DFT results

Within DFT (LDA), the (11-20) surface plane of sodium niobate (NaNbO3) (space group R3c) (10.8 Å thick) is found to have a theoretical minimum direct band gap of 2.611 eV. When bulk NaNbO3 (Pbcm) is measured, the smallest direct gap is 4.45 eV (295 K, spectroscopic ellipsometry).
Within DFT-PBE, ordered In0.75Al0.125Ga0.125N (space group Cm) is found to have a mean interatomic distance between gallium and its 4 nearest neighbouring atoms of 2.019 angstrom and a mean interatomic distance between aluminum and its 4 nearest neighbouring atoms of 1.958 angstrom.
Within PBE+D3(BJ), a nanosheet of tetragonal tin monoxide (3 ML) is found to have a valence band maximum below the vacuum level of 4.3 eV. Experiment gives SnO (P4/nmm) an ionisation energy of 4.65 eV (film, p-type, measured in air, photoelectron spectroscopy in air).
Within DFT-PBEsol, a neutral As self-interstitial in CoCdAs (space group P4/nmm) (pure-element reservoirs, 24-atom supercell) is found to have an E_f of 2.2 eV.
A nanosheet of 2H-niobium disulfide (space group P63/mmc) (thickness 1 layer) was studied in DFT (LDA), where its work function equals 6.3 eV.
Within DFT (LDA), a sheet of MgZnAsCl (space group P3m1) (3 layers) (remark: doubtful) is found to have a work function of 3.1 eV.
Within PBEsol+D3(BJ), a neutral P-on-Ga antisite in GaBP2 (space group R3m) (28-atom cell, from the pure elements) (remark: doubtful: it includes the strain energy of another functional's geometry) is found to have an E_f of 1.2 eV.
A nanosheet of ZnPS3 (space group C2/m) (3 ML) was studied in HSE06@PBE, where its electron affinity χ equals 3.5 eV.
Within PBE+D3(BJ), a nanosheet of SbTaSe4 (space group Cm) (thickness 1 layer) is found to have a work function of 5.4 eV.
A sheet of 2H-MoTe2 (space group P63/mmc) (4 layers) was studied in DFT (LDA), where its electron affinity χ equals 4.2 eV. Measurements on MoTe2 (P63/mmc) find an electron affinity of 4.14 eV (film, 5.6 nm, UPS valence edge combined with the Tauc gap).
the (001) Zn2C surface (space group P42/mnm) (8.2 Å thick) was studied in DFT-r2SCAN, where its E_surf equals 1.5 J m-2.
The (11-20) surface of AlTaCSi (space group R3m) (4.5 Å film) was studied in DFT-r2SCAN, where its work function equals 4.1 eV.
ordered PbTe0.5S0.5 (space group R-3m) was studied in HSEsol, where its theoretical bandgap energy equals 0.8 eV.
Within DFT-PBEsol, a neutral Cs vacancy defect (site 1 of 2) in ordered Cs2Hf0.5Zr0.5I6 (space group R-3m) (pure-element reservoirs, 36-atom supercell) is found to have an E_f of 4.1 eV.
Li4Cu3AgS4 (space group I-42m) was studied in PET-OMAD-S (machine-learned potential), where its formation enthalpy equals -0.7 eV atom⁻¹.
Within WC, the (11-20) BAlNP surface (space group R3m) (9.5 Å thick) is found to have an electron affinity χ of 4.1 eV.
Within DFT-PBEsol, CaZnHf2O4F4 (space group Cm) (remark: doubtful) is found to have a hole effective mass (harmonic mean over directions) of 3.663 m_e.
A neutral Mg vacancy defect in chalcopyrite magnesium silicon phosphide (simulation box of 32 atoms) was studied in DFT-PBE (remark: doubtful: the moment doesn't fit the electron count, so bands are partly filled on this k-mesh), where its total magnetic moment per cell equals 1.183 μB and its largest local magnetic moment (spin contribution) equals 0.117 μB.
AgHf2Sb3 (space group P-4m2) was studied in DFT-PBEsol, where its density of states N(E) averaged over approximately E_F ± 0.4 eV equals 0.487 states/eV per atom.
Within DFT (LDA), CaF2-type cobalt disilicide is found to have a density of states N(E) averaged over approximately E_F ± 0.4 eV of 0.345 states/eV per atom.
Na2Bi2S3Te (space group Cm) was studied in DFT-PBE, where its volume equals 27 Å^3/atom.
CsCl-type rubidium chloride was studied in DFT-PBEsol, where its lattice constant a equals 3.888 angstrom, its calculated density equals 3.417 g/cm3, its ⟨d_NN⟩ equals 3.367 angstrom and its minimum interatomic distance equals 3.367 angstrom. In experiments on RbCl (NaCl type, Fm-3m), the density is 2.76 g/cm³.
the (010) FeNiB2 surface (space group Pmn21) (10.4 Å thick) was studied in DFT-PBEsol (remark: doubtful), where its density of states N(E) averaged over approximately E_F ± 0.2 eV equals 0.769 states/eV per atom.
Within DFT-r2SCAN, the (0001) surface plane of low quartz (silica) (7.3 Å thick) is found to have an electron affinity χ of 4.4 eV. Experiment gives SiO2 (amorphous) an electron affinity of 0.9 eV (298 K).